DFT results

Within r2SCAN+rVV10, Pb substituting for Al in zinc-blende AlAs (F-43m) (1 in 27) is found to have a theoretical widest gap near the Fermi level of 0.938 eV and a theoretical gap between filled and empty levels of 0.000 eV. Experiment gives undoped AlAs (F-43m) a band gap of 2.16 eV.
A neutral Sn vacancy (site 1 of 3) in Sn3Ge2 (I-4m2) (30-atom cell) was studied in DFT-PBEsol, where its density of states within about 0.4 eV of the Fermi level equals 0.261 states/eV per atom.